crystal  symmetry  case  functional  remark  volume [Å³/atom]  expt.
theta-manganese mononitride  -  +2.4% biaxial strain in the (001) plane  r²SCAN  -  10  -
Ru1 Ta3  #225  -  r²SCAN  -  17  -
2H-WS2  P63/mmc  -  vdW-DF-C09  -  17  volume = 17.68 Å³/atom (diffraction)
MoSi2-type Au2Al  I4/mmm  -  mBEEF  -  16  -
Cu1 In1 Sn1  #216  -  LDA  -  20  -
Sc6In2GaS3  C2/m  -  OFR2  -  20  -
HfZr2SiO8  P-42m  -  MACE-MPA-0 (machine-learned potential)  -  11  -
rubidium hydrosulfide  #11  +1.5% biaxial strain in the (010) plane  r²SCAN  -  27  -
Pb6 S3 Se1 Te2  #12  -  PET-OMat-S (machine-learned potential)  -  30  -
Cu1 Na1 S1  #194  -  GGA-PBEsol  -  18  -
BaCa4Cd  P4/mmm  +1.5% biaxial strain in the (001) plane  GGA-PBEsol  -  39  -
LuSnO2  C2/m  -  HSE  -  17  -
Au1 Ba2 Cu1  #194  +1.5% uniaxial strain along [1-100]  r²SCAN  -  39  -
zinc-blende ZnSe  F-43m  +1.5% uniaxial strain along [110]  GGA-PBEsol  -  22  unstrained ZnSe (F-43m): volume = 22.55 Å³/atom (diffraction)
RuPdGaAl  F-43m  -  GGA-PBEsol  -  14  -
Si3 Ti2 V1  #38  at 12 GPa  GGA-PBEsol  -  13  -
Sc3GeSe2  Immm  +1.5% uniaxial strain along [100]  r²SCAN  -  21  -
N2 Si1 Sr1  #122  -  MS0  -  13  N2 Si1 Sr1 (P21/c): volume = 13.71 Å³/atom (150 K, diffraction)
Ba1 I6 La1 Na1  #143  -  WC  -  37  -
As2 Rh2 Sr1  #139  +1.2% uniaxial strain along [001]  r²SCAN  -  20  -
Al1 Au3 Zn2  #65  at 10 GPa  PET-OMat-S (machine-learned potential)  -  15  -
Al1 As5 Ga2 Tl2  #160  -  r²SCAN  -  26  -
Cr1 In1 O2  #166  -  r²SCAN  -  13  -
Ba4 O10 Pb3  #139  -  MACE-MPA-0 (machine-learned potential)  -  17  -
Cl4 S1 Sc4 Se3  #42  +1% biaxial strain in the (001) plane  r²SCAN+D3(BJ)  -  25  -
InTaO4  Cmmm  -  r²SCAN  -  12  InTaO4 (P2/c): volume = 11.98 Å³/atom (diffraction)
fluorite-type platinum dialuminide  #225  -  HSE12s  -  17  volume = 17.20 Å³/atom (diffraction)
Hg1 S2 Zn1  #31  -1.5% biaxial strain in the (001) plane  r²SCAN  -  23  -
Ba1 Bi2 Ca1 Zn1  #36  +0.5% biaxial strain in the (001) plane  vdW-DF3-opt2  -  33  -
NaCl-type indium phosphide  -  -  GGA-PBEsol  -  20  InP (F-43m): volume = 25.27 Å³/atom (diffraction)
C2 Hf1 Si1  #186  -  PET-MAD-S 1.6 (machine-learned potential)  -  13  -
Br2 H1 K1  #166  -  vdW-DF2  doubtful: it relaxed to a cell whose proportions differ from the given one's by over 8%  36  -